Simulation summary

MnZn [Pm-3m]; DFT-PBEsol; ΔHf 0.1 eV/atom
rocksalt MgO (001), t_film = 6.3 Å; SCAN (remark: doubtful: it includes the strain energy of another functional's geometry); surface energy σ 1.2 J/m^2; vs observed: surface energy = 1.2 J/m² ((001) face, extrapolated to 0 K)
ordered MnP0.5As0.5 (010) [Pmc2_1], t_film = 5.9 Å; DFT-PBEsol; mean nearest-neighbour distance 2.243 Å; extent of the slab's atomic coordinates along the surface normal 4.714 Å; minimum atomic pair distance r_min 2.165 Å
LiSbO2 [P4mm]; HSE06@PBE; computed band-gap energy 2.0 eV
ordered PbS0.8Se0.2 (100) [I4/mmm], t_film = 4.2 Å; DFT (LDA); surface energy σ 0.3 J/m^2
ordered Ge0.25Si0.75O2 [C2/m], nitrogen replacing oxygen (site 1 of 3), substitution level 1/24; PBE0 (remark: doubtful); computed maximum gap around the Fermi energy 3.657 eV
InGaSTe (100) [Pmn2_1], t_film = 6.1 Å; HSE06@PBE; IP 5.5 eV
VS2 [P4_2/mnm]; SevenNet-l3i5 (machine-learned potential); ΔHf -0.7 eV/atom
antiperovskite Ca3SnO; DFT-PBEsol; cell volume per atom 22 Å³/atom; vs observed: volume = 22.59 Å³/atom (diffraction)
In4NP2As (11-20) [R3m], t_film = 8.2 Å; DFT-PBE; surface energy σ 0.4 J/m^2
ScTaFe2 [Fm-3m], manganese replacing iron, substitution level 1/16; PET-OMat-S (machine-learned potential); ΔE_sub 0.2 eV
SnGeSeTe [R3m], In substituting for Sn, 1 in 7; DFT-PBEsol; cell length a 4.174 Å; unit cell dimension c 20.64 Å; average distance from the impurity site to the 3 nearest atoms 2.867 Å; volume change per atom -0.969 %
HfSi2, (110) film, about 11 Å thick, with Nb for the outermost Hf; DFT-PBE; workfunction 3.7 eV
rutile-type ZrO2 [P42/mnm], (001) surface, 9.7 Å film; SevenNet-l3i5 (machine-learned potential); surface energy σ 1.5 J/m^2; vs observed: ZrO2 (amorphous): mean surface energy = 0.7 J/m² (surface enthalpy, derived from calorimetric data)
HfGeO4 [I41/a], (001) surface, 10.6 Å film; DFT-PBE; computed direct gap Eg,dir 3.748 eV
TiGeSi (010) [Fdd2], t_film = 6.4 Å; DFT (LDA); surface energy σ 2.1 J/m^2
FeB-type TiSi (100) [Pnma], t_film = 6.5 Å; DFT (LDA); workfunction 3.2 eV
Y3ThN4 [Pm-3m]; DFT-r2SCAN; mass density 7.472 g/cm^3; mean nearest-neighbour distance 2.489 Å; cell length a 4.977 Å; mean bond length at the Th site for 6-fold coordination 2.489 Å; mean bond length at the Y site for 6-fold coordination 2.489 Å
Ga, (010) thin film, ca. 12 Å thick, outermost gallium exchanged for mercury; DFT-r2SCAN; electronic DOS in a window of about ±0.2 eV centered on the Fermi energy 0.530 states/eV per atom
Sc2Ge2Se3S2 [P-3m1]; rev-vdW-DF2; cell volume per atom 22 Å³/atom
FeNiB2 (010) [Pmc2_1], t_film = 3.9 Å; DFT-r2SCAN (remark: doubtful: it includes the strain energy of another functional's geometry); surface energy σ 2.9 J/m^2
ordered W0.5Mo0.5Si2 (100) [C2/m], t_film = 15.6 Å; revPBE; workfunction 4.4 eV
Be3Cd2Zn2Te7 [R3m]; DFT-PBEsol; cell length a 4.222 Å; unit cell dimension c 73.59 Å
MnGa4 [Im-3m], neutral Ga-on-Mn antisite, 30-atom cell; DFT-PBE; mean outward relaxation of the nearest neighbours around the defect 0.070 Å; maximum host-atom displacement 0.074 Å